First-principles data

tetragonal ZrSiS (space group No. 129) by optB86b-vdW → unit cell dimension a 3.548 Å, c lattice constant 8.079 Å [observed: a = 3.545, c = 8.058 Å (tetragonal PbFCl type, single crystal, 293 K, single-crystal X-ray diffraction)]
orthorhombic CsPbI$_{2}$Br (space group No. 62) by hybrid DFT (HSE06) → volume per atom 46.5 Å³/atom [observed: CsPbI2Br (P21/m): volume = 48.16 Å³/atom (295 K, diffraction)]
beta-Nb$_{3}$Br$_{8}$ by SCAN (remark: in its own antiferromagnetic order) → magnetic moment per atom 0.00 μB/atom
corundum-type Ti$_{2}$O$_{3}$ by r2SCANh → Θ$_{D}$ 688 K [observed: Debye temperature = 674 K (corundum, calorimetric)]
BiTeI (space group P3m1) by r2SCANh (remark: the highest of several in any direction) → Γ-point LO phonon wavenumber 155 cm⁻¹
tetragonal Ca$_{2}$ZnSi$_{2}$O$_{7}$ (space group No. 113) by r2SCANh → calculated direct gap E$_{g}$^dir 5.98 eV
rock-salt KBr (space group Fm-3m) by PBE+D3 (remark: without LO-TO splitting) → highest phonon wavenumber at q = 0 (without LO–TO splitting) 117 cm⁻¹ [observed: KBr (Fm-3m): highest zone-centre phonon = 115 cm⁻¹ (film, far-infrared transmission)]
cubic Y$_{3}$Sc$_{2}$Al$_{3}$O$_{12}$ (space group No. 230) by r2SCAN+D3 → ΔH$_{f}$ -3.75 eV atom⁻¹
orthorhombic VOCl (space group No. 59) by r2SCAN0 → calculated direct gap E$_{g}$^dir 4.46 eV [observed: band gap = 2.0 eV (bulk)]
Fe7C3 (space group Pnma) by revPBE+D3 → unit cell dimension a 4.458 Å, cell length b 6.786 Å, c lattice constant 11.624 Å [observed: a = 4.537, b = 6.892, c = 11.913 Å (diffraction, on the paper's own axes)]
rhombohedral NaLuS$_{2}$ (space group No. 166) by r2SCANh → calculated E$_{g}$ 3.30 eV
orthorhombic AgCd$_{2}$GaS$_{4}$ (space group No. 31) by DFT-PBEsol → volume per atom 22.8 Å³/atom [observed: volume = 23.30 Å³/atom (293 K, diffraction)]
B1 NaCl by vdW-DF2 → longitudinal acoustic velocity (v$_{L}$) 4.76 km/s, v$_{T}$ 2.75 km/s, Θ$_{D}$ 318 K [observed: longitudinal speed of sound = 4.51 km/s (halite), transverse speed of sound = 2.7 km/s (298 K), Debye temperature = 278 K (NaCl structure, 298 K, from Debye-Waller factors, X-ray/neutron diffraction or Mossbauer)]
rock-salt SrTe (space group No. 225) by r2SCAN+D3 → elastic stiffness constant C$_{33}$ 88.8 GPa, elastic stiffness constant C$_{44}$ 16.4 GPa, elastic stiffness constant C$_{66}$ 16.4 GPa
wolframite-type MgWO$_{4}$ by revPBE+D3 → highest zone-centre mode frequency (LO/TO splitting included) 900 cm⁻¹
ScMn$_{2}$ Laves phase by revPBE → m$_{spin}$(Mn) 1.93 Bohr magnetons